DFT results

| Crystal | Space group | Case | Functional | Remark | Result | lab value |
|---|---|---|---|---|---|---|
| Rh1 Sn3 Sr3 | C2/m | - | r2SCAN+rVV10, for its lowest face | - | surface energy 0.55 J/m²; work function 2.31 eV | - |
| Ga2 Mn4 Rh3 | P-1 | - | r2SCAN | - | largest atomic moment 3.82 μB; magnetisation 0.00 T; size of the spin polarisation at Fermi level 0.00 %; lead of parallel spins over the best other order -200 meV per magnetic atom | - |
| Hf1 N1 Zr2 | Cmc2$_1$ | (010)-oriented surface | r2SCAN+rVV10 | - | surface energy 2.0 J/m² | - |
| Al6Ge5 | R-3c | - | r2SCAN+rVV10 | with most of the surface rearranged | elongation of the equilibrium shape 1; flatness of the equilibrium shape 1.18; share of the equilibrium shape on its main form of face 44 %; mean surface energy of the equilibrium shape 0.944 J/m²; formation energy of a 5 nm particle 0.197 eV per atom; sphericity of the equilibrium shape 0.94 | - |
| K2 Sb2 Se6 Sn1 | P-3 | - | r2SCAN | - | electronic permittivity by r2SCAN 7.05 | - |
| Rh2 Si9 Sr1 | C2/c | - | r2SCAN | - | shear modulus 70.5 GPa; Young's modulus 177 GPa | - |
| Al1 Se1 Si1 | R-3m | - | r2SCAN+rVV10 | - | shear modulus 24 GPa; Young's modulus 60 GPa | - |
| As1 In1 Se1 Zn1 | R3m | - | G0W0 from r2SCAN | - | theoretical band gap by G0W0 1.15 eV | - |
| Ca2 Cd1 S3 | Fdd2 | (010)-oriented surface | r2SCAN | - | surface energy 0.5 J/m² | - |
| MgTeO4 | P2/c | (110) surface | r2SCAN | - | surface energy 1.2 J/m² | - |
| N8 Nb7 O24 Sb1 Sr16 | Amm2 | - | r2SCAN | - | net magnetic moment 0.0 μB per atom | - |
| Ni1 Y2 Zn1 | P2$_1$/m | - | r2SCAN | - | net magnetic moment 0.0 μB per atom | - |
| Ir4 Si1 Zn3 | I4/mmm | (116)-oriented surface | r2SCAN | - | work function 4.8 eV | - |
| HoFeO3 | Pnma | - | r2SCAN+rVV10 | - | formation energy -2.9 eV per atom | formation enthalpy = -1364 kJ/mol (298.15 K, solid-state electrochemical cells and DSC) |
| Be1 Ge1 Sb2 | I-42d | - | r2SCAN+rVV10 | - | formation energy 0.0 eV per atom | - |
| thortveitite-type Sc$_2$Ge$_2$O$_7$ | - | Co$_\text{i}$ defect | r2SCAN | - | volume that one added Co atom takes up 7.3 Å³; change of the cell's net moment with one Co atom added 3 μB | - |
| In2 P1 Sb1 | I-42d | (211)-oriented surface | r2SCAN+rVV10 | - | surface energy 0.7 J/m² | - |
| RbNa3Hg | P21/m | - | r2SCAN+rVV10 | - | volume 40 Å³ per atom | - |
| MgP2 | Pna21 | - | r2SCAN | - | density 2.07 g/cm³; energy above competing phases 63 meV/atom; cohesive energy 3.31 eV/atom | - |
| Co6AlGe | Fm-3m | - | r2SCAN | - | formation energy 0.0 eV per atom | - |
| Cd1 In2 Se4 | I-42m | neutral Vac$_\text{Se}$ defect | r2SCAN+rVV10 | - | change of the net moment by a vacancy 0.00 μB | - |
| La5Pt4 | C2/m | (001) surface | r2SCAN | - | work function 2.7 eV | - |
| YZnAsO | P4/nmm | - | NEVPT2 | - | energy of Co²⁺'s ⁴T1(F) band 0.835 eV; energy of Co²⁺'s ⁴T1(P) band 2.27 eV | - |
| La4 N4 Th1 | R-3m | - | r2SCAN | the magnetic order is undecided | largest atomic moment 0.07 μB; magnetisation 0.06 T; size of the spin polarisation at Fermi level 5 % | - |
| Cu1 Sn2 | Fm-3m | - | PBEsol | - | net magnetic moment 0.0 μB per atom | - |
| In3 Zr1 | I4/mmm | (112)-oriented surface | RPBE | - | adsorption energy of H by RPBE -0.07 eV; adsorption energy of OH by RPBE -1.211 eV; adsorption energy of H less that of OH by RPBE 1.14 eV | - |
| Cr1 F3 | R-3c | - | r2SCAN+rVV10 | - | formation energy -3.1 eV per atom | formation enthalpy = -1159 kJ/mol (hexagonal, 298 K) |
| CoGa2Se4 | P-3m1 | scheme: MBD-FI, parts: layers | HSE06+TS (on r2SCAN+rVV10's structures) | - | exfoliation energy in HSE06+TS 20.0 meV/Å² | - |
| CuZn2GaSe4 | I-4 | (102) surface | r2SCAN | - | surface energy 0.4 J/m² | - |
| Ca2 Hf1 O4 | Pbam | (111)-oriented surface | r2SCAN+rVV10 | - | semilocal electron affinity 0.97 eV; semilocal ionisation energy 5.30 eV | - |
| Ta6Nb | R-3 | - | r2SCAN+rVV10 | - | net magnetic moment 0.0 μB per atom | - |
| LaSbO4 | P21/c | - | the study of doping limits (r2SCAN, against HSE06's band edges) | - | n-type doping limit below the conduction-band bottom -0.21 eV | - |